Calculated properties

[PBEsol] rhombohedral CuZnSTe in No. 160: D(E) averaged from about 0.4 eV below to about 0.4 eV above E_F = 0.370 states/eV per atom
[RPBE] WMo3N2 in Imm2, (100) surface, 8.4 Å film: E_vac − E_F = 3.5 eV
[HSEsol] Mo3WS8, sheet: conduction band minimum below the vacuum level = 4.2 eV
[LDA] rhombohedral GeBi2Te4 in No. 166, sheet, 2-layer: conduction band minimum below the vacuum level = 4.5 eV
[PW91] monoclinic Cd2HfSnO6 in No. 8 (remark: doubtful: it includes the strain energy of another functional's geometry): ΔE_f = -2.0 eV/atom
[PBEsol] Sc2TaNbO8 in C222: mean clamped-ion dielectric constant = 5.041, n_avg (long-wavelength limit, mean over directions) = 2.245
[PBE] CuAgIn2S4 in Ama2 (remark: doubtful: it includes the strain energy of another functional's geometry): ΔE_f = -0.4 eV/atom
[MACE-MPA-0 (machine-learned potential)] rhombohedral Ge2SiN4 in No. 160, V_Si[0] (4-fold site), 28-atom simulation cell, with respect to the elemental phases: formation energy = 8.2 eV
[r2SCAN] tetragonal Sr2HfRuO6 in No. 87, Cl_O (6-fold site), 8.33% Cl doping (remark: doubtful: the average over energy may be far from the value at the Fermi level itself, and can even change the other way): D(E) averaged from about 0.4 eV below to about 0.4 eV above E_F = 0.222 states/eV per atom, electron spin polarization in an energy window around E_F = -93.16 %
[r2SCAN] Ge2SSe in P21/m, sheet, 4 layers: E_vac − E_VBM = 4.9 eV; vs measured: Ge2SSe (alloy, Pnma): ionisation energy 5.6 eV (XPS)
[HSEsol] trigonal Al3PAs2 in No. 156, (11-20) face, 4.0 Å thick layer: conduction band minimum below the vacuum level = 3.5 eV
[PBE] MgZnH4Se2O10 in P-1: electron effective mass = 0.52 mₑ
[PBE] monoclinic Mn2IrPt in No. 12, (001) face, 4.3 Å thick layer (remark: not the ground state): net magnetic moment μ = 2.0 μB per atom
[PBEsol] Ti2CN in Pmmn: ΔE_f = -1.4 eV/atom
[PBE] monoclinic Co2Cu in No. 12, (100) face, 9.0 Å thick layer: net magnetic moment μ = 1.1 μB per atom
[PBEsol] tetragonal iridium(IV) oxide in No. 136: lattice constant a = 4.467 Å, c = 3.151 Å, density = 11.84 g/cc, average distance from each atom to its closest neighbor = 1.950 Å, minimum interatomic distance = 1.950 Å; vs measured: a = 4.49, c = 3.14 Å (rutile), density 11.7 g/cm³ (tetragonal, 298 K)
[LDA] rhombohedral InVC2 in No. 160: calculated bandgap energy = 0.6 eV
[r2SCAN] monoclinic WMoTe4 in No. 11: D(E) averaged from about 0.4 eV below to about 0.4 eV above E_F = 0.260 states/eV per atom
[PBEsol] NbWC2 in P4/mmm: density = 11.78 g/cc, average distance from each atom to its closest neighbor = 2.195 Å, mean Nb–neighbor distance (6 nearest neighbors) = 2.197 Å, mean W–neighbor distance (6 nearest neighbors) = 2.197 Å
[PBEsol] rhombohedral BaHfO2 in No. 160, (11-20) face, 5.5 Å thick layer: conduction band minimum below the vacuum level = 2.2 eV
[rev-vdW-DF2] monoclinic Al7SnSe6S2 in No. 8, middle pair (remark: doubtful: it includes the strain energy of another functional's geometry): pairwise interaction energy ΔE_int (positive = repulsive) = -0.173 eV
[PBEsol] chalcopyrite copper thiogallate in No. 122, (110) face, 11.3 Å thick layer: calculated bandgap energy = 1.3 eV; vs measured: bulk CuGaS2 (chalcopyrite, I-42d): band gap 2.4 eV
[PBEsol] trigonal MgZn3O4 in No. 156, (11-20) face, 6.5 Å thick layer: specific surface energy = 1.1 J m-2
[r2SCAN] zinc(II) sulfide, (10-10) film, around 13 angstroms thick, outermost sulfur swapped out for oxygen: E_vac − E_VBM = 5.8 eV
[LDA] W4Se5Te3 in P1, neutral Se-on-W antisite (site 3 of 4), 24-atom cell, from the pure elements (remark: doubtful: it includes the strain energy of another functional's geometry): formation energy = 2.8 eV
[PBEsol] tetragonal Mg2CdZnO4 in No. 99, (110) face, 8.8 Å thick layer: E_vac − E_VBM = 4.8 eV
[PBE] ferroelectric LiNbO3 in R3c, (11-20) surface, 5.1 Å film: calculated E_g (direct) = 3.554 eV; vs measured: bulk LiNbO3 (R3c): smallest direct gap 4.12 eV (optical absorption)
[SevenNet-l3i5+D3(BJ) (machine-learned potential)] TeSe8 in P1 (remark: doubtful: it relaxed to a cell whose proportions differ from the given one's by over 8%): bulk modulus K = 30 GPa
[TPSS] hexagonal Al3Si in No. 194: atomic volume = 16 A^3/atom
[WC] monoclinic magnesium metasilicate in No. 12, (100) face, 10.3 Å thick layer (remark: doubtful: it includes the strain energy of another functional's geometry): specific surface energy = 1.4 J m-2
[PBE] L12 Ni3Fe in Pm-3m, (111) surface, 4.1 Å film: net magnetic moment μ = 1.2 μB per atom
[PBEsol] hexagonal-diamond germanium in No. 194, (11-20) face, 6.0 Å slab, dangling bonds saturated with H: E_vac − E_VBM = 5.0 eV